Simulation summary

magnesium lead sulfide (Mg2PbS3) [P-3m1], (0001) biaxial strain, ε = +2%
functional: DFT-r2SCAN
unit-cell edge length a: 3.904 Å
lattice constant c: 9.531 Å
mass per unit volume: 4.646 g/cc
mean nearest-neighbour (NN) spacing: 2.707 Å
shortest S nearest-neighbour distance: 2.651 Å
maximum first-shell S–neighbour separation r_max: 2.955 Å

In4GaP2Sb3 [R3m], +2% biaxial strain in the (0001) plane
functional: DFT-r2SCAN
unit-cell edge length a: 4.479 Å
lattice constant c: 53.33 Å
mass per unit volume: 5.142 g/cc
mean nearest-neighbour (NN) spacing: 2.643 Å
shortest Sb nearest-neighbour distance: 2.718 Å
maximum first-shell Sb–neighbour separation r_max: 2.843 Å

titanium molybdenum rhenium sulfide (TiMoReS6) [Cm], under 3 GPa pressure
functional: r2SCAN+D3(BJ)
unit-cell edge length a: 14.86 Å
unit cell dimension b: 3.163 Å
lattice constant c: 6.879 Å
mass per unit volume: 5.686 g/cc
mean nearest-neighbour (NN) spacing: 2.375 Å
shortest Ti nearest-neighbour distance: 2.372 Å

potassium lead iridium hydride (KPbIrH6) [P3m1]
functional: DFT-r2SCAN
unit-cell edge length a: 5.105 Å
lattice constant c: 5.271 Å
mass per unit volume: 6.205 g/cc
mean nearest-neighbour (NN) spacing: 1.875 Å

PtMg2 [Fm-3m]
functional: DFT-r2SCAN
unit-cell edge length a: 6.225 Å
mass per unit volume: 6.709 g/cc
mean nearest-neighbour (NN) spacing: 2.696 Å
mean nearest-neighbour (NN) distance of magnesium for a coordination number of 4: 2.696 Å

intermetallic Mg2Pd3Sn2 [R3m]
functional: DFT-r2SCAN
unit-cell edge length a: 4.514 Å
lattice constant c: 21.90 Å
mass per unit volume: 7.801 g/cc
mean nearest-neighbour (NN) spacing: 2.725 Å

HfGeO4 [Cmmm]
functional: DFT-r2SCAN
unit-cell edge length a: 6.486 Å
unit cell dimension b: 6.624 Å
lattice constant c: 3.044 Å
mass per unit volume: 8.001 g/cc
mean nearest-neighbour (NN) spacing: 1.932 Å

lead tin telluride (PbSnTe2) [R3m], +2.4% [1-100] uniaxial strain
functional: DFT-HSE06
unit-cell edge length a: 4.517 Å
lattice constant c: 24.35 Å
mass per unit volume: 6.840 g/cc
mean nearest-neighbour (NN) spacing: 3.060 Å
shortest Te nearest-neighbour distance: 3.026 Å
maximum first-shell Te–neighbour separation r_max: 3.400 Å

Mg5SSeTe3 [R3m], +0.8% [0001] uniaxial strain
functional: DFT-r2SCAN
unit-cell edge length a: 4.368 Å
lattice constant c: 54.36 Å
mass per unit volume: 3.413 g/cc
mean nearest-neighbour (NN) spacing: 2.629 Å
shortest S nearest-neighbour distance: 2.451 Å
maximum first-shell S–neighbour separation r_max: 2.602 Å

intermetallic PtCu5 [P2/m]
functional: DFT-r2SCAN
unit-cell edge length a: 3.696 Å
unit cell dimension b: 3.659 Å
lattice constant c: 5.702 Å
mass per unit volume: 11.67 g/cc
mean nearest-neighbour (NN) spacing: 2.537 Å
mean nearest-neighbour (NN) distance of platinum for a coordination number of 12: 2.601 Å

InSbS3 [C2/m], +0.5% biaxial strain in the (100) plane
functional: r2SCAN+D3(BJ)
unit-cell edge length a: 18.86 Å
unit cell dimension b: 4.004 Å
lattice constant c: 6.496 Å
mass per unit volume: 4.514 g/cc
mean nearest-neighbour (NN) spacing: 2.536 Å
shortest In nearest-neighbour distance: 2.544 Å

tin sulfide (SnS) [Cmc21], under 2 GPa pressure
functional: r2SCAN+rVV10
unit-cell edge length a: 3.975 Å
unit cell dimension b: 11.22 Å
lattice constant c: 4.174 Å
mass per unit volume: 5.378 g/cc
mean nearest-neighbour (NN) spacing: 2.595 Å
shortest Sn nearest-neighbour distance: 2.595 Å
observed: SnS (orthorhombic, Pnma) at ambient pressure: density = 5.22 g/cm³ (298 K)

intermetallic Sc2IrCu [Fm-3m]
functional: DFT-r2SCAN
unit-cell edge length a: 6.443 Å
mass per unit volume: 8.583 g/cc
mean nearest-neighbour (NN) spacing: 2.790 Å

hexagonal Sb2Te [P-3m1], +3% biaxial strain in the (0001) plane
functional: r2SCAN+D3(BJ)
unit-cell edge length a: 4.436 Å
lattice constant c: 17.12 Å
mass per unit volume: 6.337 g/cc
mean nearest-neighbour (NN) spacing: 3.015 Å
shortest Te nearest-neighbour distance: 3.035 Å
maximum first-shell Te–neighbour separation r_max: 3.191 Å
observed: unstrained Sb2Te (trigonal, P-3m1): a = 4.274, c = 17.652 Å

In2BiSbS6 [Pmn21], (100) biaxial strain, ε = +0.75%
functional: DFT-HSE06
unit-cell edge length a: 3.875 Å
unit cell dimension b: 9.450 Å
lattice constant c: 13.74 Å
mass per unit volume: 4.970 g/cc
mean nearest-neighbour (NN) spacing: 2.551 Å
shortest S nearest-neighbour distance: 2.457 Å

tantalum palladium silicide (TaPd3Si2) [P4/mmm]
functional: DFT-r2SCAN
unit-cell edge length a: 2.961 Å
lattice constant c: 9.985 Å
mass per unit volume: 10.55 g/cc
mean nearest-neighbour (NN) spacing: 2.595 Å
mean nearest-neighbour (NN) distance of palladium for a coordination number of 13: 2.792 Å

θ-MnN [I4/mmm], +1.6% biaxial strain in the (001) plane
functional: DFT-r2SCAN
unit-cell edge length a: 3.024 Å
lattice constant c: 4.113 Å
mass per unit volume: 6.088 g/cc
mean nearest-neighbour (NN) spacing: 2.056 Å
shortest Mn nearest-neighbour distance: 2.056 Å
maximum first-shell Mn–neighbour separation r_max: 2.138 Å
observed: unstrained MnN (I4/mmm): a = 2.994, c = 4.175 Å (synchrotron powder X-ray diffraction)

AlB3P4 [R3m]
functional: DFT-r2SCAN
unit-cell edge length a: 3.352 Å
lattice constant c: 33.77 Å
mass per unit volume: 2.779 g/cc
mean nearest-neighbour (NN) spacing: 2.009 Å

stannite Cu2HgSnSe4 [I-42m]
functional: DFT-r2SCAN
unit-cell edge length a: 5.864 Å
lattice constant c: 11.48 Å
mass per unit volume: 6.411 g/cc
mean nearest-neighbour (NN) spacing: 2.473 Å
shortest Se nearest-neighbour distance: 2.418 Å
maximum first-shell Se–neighbour separation r_max: 2.685 Å
observed: a = 5.825 Å (tetragonal), density = 6.531 g/cm³ (stannite, 300 K, X-ray)

Si5Ge3Sn2 [R3m], at 4 GPa
functional: DFT-r2SCAN
unit-cell edge length a: 3.985 Å
lattice constant c: 49.04 Å
mass per unit volume: 4.400 g/cc
mean nearest-neighbour (NN) spacing: 2.398 Å
shortest Ge nearest-neighbour distance: 2.363 Å
maximum first-shell Ge–neighbour separation r_max: 2.600 Å

Sn2Si2CGe3 [Amm2]
functional: DFT-r2SCAN
unit-cell edge length a: 3.856 Å
unit cell dimension b: 7.932 Å
lattice constant c: 11.26 Å
mass per unit volume: 5.046 g/cc
mean nearest-neighbour (NN) spacing: 2.282 Å
shortest Ge nearest-neighbour distance: 2.343 Å

fcc Al
functional: DFT-PBEsol
unit-cell edge length a: 4.020 Å
mass per unit volume: 2.758 g/cc
mean nearest-neighbour (NN) spacing: 2.843 Å
mean nearest-neighbour (NN) distance of aluminum for a coordination number of 12: 2.843 Å
observed: a = 4.05 Å, density = 2.7 g/cm³ (cubic, 293 K)

CdZn2HgSeTe3 [Cm], -1% biaxial strain in the (001) plane
functional: DFT-HSE06
unit-cell edge length a: 8.735 Å
unit cell dimension b: 8.703 Å
lattice constant c: 6.366 Å
mass per unit volume: 6.215 g/cc
mean nearest-neighbour (NN) spacing: 2.617 Å
shortest Te nearest-neighbour distance: 2.657 Å

PtGa [Pm-3m]
functional: DFT-r2SCAN
unit-cell edge length a: 3.097 Å
mass per unit volume: 14.81 g/cc
mean nearest-neighbour (NN) spacing: 2.682 Å
mean nearest-neighbour (NN) distance of gallium for a coordination number of 8: 2.682 Å